Crystal, Symmetry, System, Method, Result, experiment
K3SmSb2, Ibam, -, r2SCAN+rVV10, density 3.31 g/cm³; energy above competing phases 61 meV/atom, -
CrNb5O6, P4/mmm, -, DFT-PBEsol, density 7.14 g/cm³; energy above competing phases 63 meV/atom; states at Fermi level 0.42 per eV per atom, -
NdAlBi2, I4122, -, DFT-r2SCAN, density 8.41 g/cm³; energy above competing phases 56 meV/atom; states at Fermi level 0.23 per eV per atom, -
polylithionite-1M (KLi2AlSi4O10F2), C2, -, r2SCAN+rVV10, density 2.88 g/cm³; energy above competing phases -23 meV/atom; cohesive energy 5.99 eV/atom, KLi2AlSi4O10F2 (polylithionite): density 2.8 g/cm³
Ru7Si8, Pm-3m, -, DFT-r2SCAN, density 7.97 g/cm³; energy above competing phases 128 meV/atom; cohesive energy 5.94 eV/atom; states at Fermi level 0.40 per eV per atom, -
TaPt2B, P63/mmc, -, DFT-r2SCAN, density 17.35 g/cm³; energy above competing phases 412 meV/atom; cohesive energy 6.69 eV/atom; states at Fermi level 0.40 per eV per atom, -
BaCa2O3, P1, -, DFT-r2SCAN, density 4.41 g/cm³; energy above competing phases 65 meV/atom; cohesive energy 5.45 eV/atom, -
SrNbWTe5, P21/m, -, DFT-r2SCAN, density 6.76 g/cm³; energy above competing phases 86 meV/atom; cohesive energy 4.12 eV/atom; states at Fermi level 0.12 per eV per atom, -
YScZrO5, Cmc21, -, DFT-r2SCAN, density 4.35 g/cm³; energy above competing phases 48 meV/atom; cohesive energy 7.30 eV/atom, -
NaBi2, C2/m, -, r2SCAN+rVV10, density 7.35 g/cm³; energy above competing phases 45 meV/atom; cohesive energy 2.29 eV/atom; states at Fermi level 0.07 per eV per atom, -
InSbO4, I41md, spin-unpolarized, DFT-r2SCAN, density 6.78 g/cm³; cohesive energy 4.40 eV/atom, InSbO4 (monoclinic): density 6.89 g/cm³
glaserite-type K1.5Na0.5SeO4, -, -, DFT-r2SCAN, density 3.20 g/cm³; energy above competing phases -6 meV/atom; cohesive energy 3.78 eV/atom, -
BaCa2MnPHF4, R3m, -, DFT-r2SCAN, density 3.65 g/cm³; cohesive energy 4.63 eV/atom, -
KSr2Ni2O6, C2, -, r2SCAN+U, density 5.05 g/cm³; energy above competing phases 54 meV/atom, -
Ti5CO5, C2/m, -, r2SCAN+rVV10, density 4.95 g/cm³; cohesive energy 6.94 eV/atom; states at Fermi level 0.411 per eV per atom, -
Y2O3, R-3c, -, DFT-r2SCAN, density 5.15 g/cm³; energy above competing phases 50 meV/atom; cohesive energy 7.17 eV/atom, "Y2O3 (Ia-3): cohesive energy 7.21 eV per atom (with the zero-point motion left in, extrapolated to 0 K, from enthalpies of formation and atomisation); Y2O3 (bcc, Ia-3): density 5.03 g/cm³"
GdFe3B2, P6/mmm, -, DFT-r2SCAN, density 8.26 g/cm³; energy above competing phases 90 meV/atom; cohesive energy 5.27 eV/atom; states at Fermi level 0.49 per eV per atom, -
K6Ag6BrF23, Cm, -, DFT-r2SCAN, density 3.77 g/cm³; energy above competing phases 28 meV/atom; cohesive energy 3.07 eV/atom, -
Sr9Ni3O14, Pmmm, -, DFT-r2SCAN, density 5.34 g/cm³; energy above competing phases 15 meV/atom; cohesive energy 5.13 eV/atom; states at Fermi level 0.10 per eV per atom, -
GeIrF8, C2/c, -, r2SCAN+rVV10, density 5.79 g/cm³; energy above competing phases 6 meV/atom; cohesive energy 3.95 eV/atom, -
LiSiBO4, I-4, -, DFT-r2SCAN, density 2.78 g/cm³; cohesive energy 6.08 eV/atom, -
Ag2Se, P4/nmm, -, r2SCAN+rVV10, density 8.36 g/cm³; cohesive energy 3.12 eV/atom; states at Fermi level 0.108 per eV per atom, "Ag2Se (P212121): cohesive energy 2.91 eV per atom (heats of formation); Ag2Se (α, orthorhombic, P212121): density 8.24 g/cm³ (X-ray)"
GaCrGeS5, Cmc21, -, r2SCAN+rVV10, density 3.25 g/cm³; energy above competing phases 37 meV/atom; cohesive energy 3.98 eV/atom, -
Gd2CrNiSi4, Pmmn, -, DFT-r2SCAN, density 6.51 g/cm³; energy above competing phases 1 meV/atom; cohesive energy 5.07 eV/atom; states at Fermi level 0.28 per eV per atom, -